Task: estimate the r²SCAN+rVV10 result for triclinic KFeH4P4O14 (space group P-1).
Answer: heat of formation -2.0 eV atom⁻¹

Task: estimate the r²SCAN result for orthorhombic Ca3Ni4Ge4 (space group Immm).
Answer: theoretical density 5.76 g cm⁻³, energy above the lowest-energy combination of other phases 105 meV/atom, atomisation energy per atom 4.14 eV atom⁻¹ and DOS at the Fermi level 0.58 per eV per atom

Task: estimate the Boltzmann equation in r²SCAN result for rock-salt TiN (temperature: 300, grain: 5).
Answer: mean fractional phonon linewidth at room temperature from r²SCAN Boltzmann transport calculations 1.28 % and wave-like tunneling fraction of the lattice thermal conductivity at room temperature from the Boltzmann transport equation with r2SCAN 0.17 %

Task: estimate the r²SCAN result for hexagonal GaS.
Answer: shear modulus 16 GPa and Young modulus 39 GPa

Q: What does r²SCAN give for hexagonal YHf3N4 (space group P63/mmc)?
A: The surface energy of the most stable facet and termination in the N-rich limit is 1.75 J/m2 and the work function of the most stable termination of the lowest-energy surface in the N-rich limit is 5.75 eV.

Q: What does r²SCAN give for thenardite-type Cd2SiO4 (remark: without LO-TO splitting)?
A: The highest optical phonon frequency at Γ is 935 1/cm.

Q: What does r²SCAN+rVV10 give for tetragonal Ti5Te4 (space group I4/m) (spin-restricted)?
A: The cell volume per atom is 21 Å^3/atom.
When Ti5Te4 (I4/m) is measured, the volume is 21.65 Å³/atom (diffraction).

Q: What does PBEsol give for pyrite-type FeTe2?
A: The shear modulus is 89 GPa and the Young modulus is 213 GPa.

Task: estimate the r²SCAN result for the (110) surface of orthorhombic ZnGeN2.
Answer: ionization energy 5.1 eV

Q: What does r²SCAN give for monoclinic CaGe(PO4)2 (space group C2/c)?
A: The theoretical density is 3.63 g cm⁻³, the energy above the lowest-energy combination of other phases is -6 meV/atom and the atomisation energy per atom is 5.48 eV atom⁻¹.

Q: What does G₀W₀@r²SCAN (with r²SCAN's spin-orbit coupling added) give for rhombohedral Ga2SeS (space group R3m)?
A: The minimum vertical band gap from one-shot GW with spin-orbit coupling is 2.55 eV and the theoretical difference between the direct and fundamental band gaps (G0W0+SOC) is 0.00 eV.

Q: What does r²SCAN give for tetragonal NbO(PO4) (space group P4/n)?
A: The cell volume per atom is 12 Å^3/atom.
Measurements on it find a volume of 11.97 Å³/atom (diffraction).

Q: What does r²SCAN+rVV10 give for monoclinic AgCdAlTe3 (space group Cm)?
A: The theoretical density is 5.50 g cm⁻³, the energy above the lowest-energy combination of other phases is 20 meV/atom and the atomisation energy per atom is 3.04 eV atom⁻¹.

Task: estimate the r²SCAN result for monoclinic Zr5O2 (space group C2/c).
Answer: shear modulus 79 GPa and Young modulus 201 GPa

Task: estimate the r²SCAN result for the (01-15) surface of Sc4Pd3In (space group R-3m).
Answer: E_surf 1.3 J/m2

Q: What does r²SCAN give for monoclinic SnGeTe3 (space group P21/c)?
A: The net magnetic moment μ is 0.0 μB per atom.

Task: estimate the HSE06 result for orthorhombic Rb2TiO3 (space group Cmce).
Answer: theoretical minimum direct energy gap 5.57 eV, bandgap calculated with spin–orbit coupling (SOC) 5.54 eV, theoretical density 3.64 g cm⁻³ and energy above the lowest-energy combination of other phases -37 meV/atom

Task: estimate the r²SCAN result for tetragonal LaYMn4Si4 (space group P4/mmm).
Answer: net magnetic moment μ 0.0 μB per atom

Task: estimate the r²SCAN+rVV10 result for monoclinic EuSbO4 (space group P21/c).
Answer: theoretical density 7.32 g cm⁻³, energy above the lowest-energy combination of other phases -62 meV/atom and atomisation energy per atom 5.17 eV atom⁻¹

Task: estimate the HSE06 result for Rb2NaYI6 (space group Fm-3m).
Answer: theoretical minimum direct energy gap 4.14 eV

Q: What does r²SCAN give for tetragonal InGaBi2 (space group I-42d)?
A: The shear modulus is 20 GPa and the Young modulus is 52 GPa.

Q: What does r²SCAN give for the neutral V_Na defect in orthorhombic NaAuIn2 (space group Cmcm)?
A: The change in net spin moment caused by a single vacancy is 0.00 μ_B.

Task: estimate the HSE06 result for Cu3VTe3Se (space group R3m).
Answer: theoretical minimum direct energy gap 1.48 eV and bandgap calculated with spin–orbit coupling (SOC) 1.04 eV

Task: estimate the r²SCAN result for tetragonal Fe5Al4Si (space group P4/mmm).
Answer: cell volume per atom 12 Å^3/atom